rhombohedral manganese gallium aluminum selenide (MnGaAlSe4) in R3m by PBE+D3(BJ) => lattice constant a 3.828 Å, c-axis length 38.37 Å, theoretical density 4.783 g/cm3, mean nearest-neighbour (NN) spacing 2.442 Å, average interlayer spacing 12.79 Å
LiTiO2 in P4/mmm, F substituting for O (next to 4 Li and 2 Ti), 1 in 16 by PBE => lattice constant a 2.965 Å, c-axis length 4.031 Å, doped-site bond distance d_avg, averaged over the 6 nearest neighbours 2.177 Å, relative change in volume per atom 0.985 %
trigonal magnesium cadmium zinc oxide (Mg3CdZn2O6) in P3m1, N atom occupying an O lattice site (site 2 of 6), 16.7% N substitution by PBEsol => lattice constant a 3.034 Å, c-axis length 15.25 Å, doped-site bond distance d_avg, averaged over the 6 nearest neighbours 2.167 Å, relative change in volume per atom 0.817 %
awaruite (FeNi3) by PBEsol => lattice constant a 3.487 Å, theoretical density 9.086 g/cm3, mean nearest-neighbour (NN) spacing 2.465 Å, minimum distance between any two atoms 2.465 Å; vs expt.: a = 3.545 Å (diffraction)
cubic Mo-Zn compound MoZn7 in Fm-3m by PBEsol => lattice constant a 7.674 Å
rhombohedral ordered CoGe0.125Si0.875 in R3, Pt atom occupying a Co lattice site (site 4 of 4), 1/16 substitution by PBEsol => lattice constant a 6.264 Å, c-axis length 15.45 Å, doped-site bond distance d_avg, averaged over the 13 nearest neighbours 2.601 Å, relative change in volume per atom 2.019 %
PtS in P42/mmc, Cl substituting for S, 1 in 16 by r²SCAN => lattice constant a 3.501 Å, c-axis length 6.147 Å, doped-site bond distance d_avg, averaged over the 4 nearest neighbours 2.419 Å, relative change in volume per atom 0.889 %
monoclinic Pb6SSe5 in C2/m, P atom occupying a Se lattice site (site 3 of 3), 20% P substitution by PBE => lattice constant a 22.60 Å, lattice constant b 4.293 Å, c-axis length 7.522 Å, doped-site bond distance d_avg, averaged over the 6 nearest neighbours 2.940 Å, relative change in volume per atom -3.232 %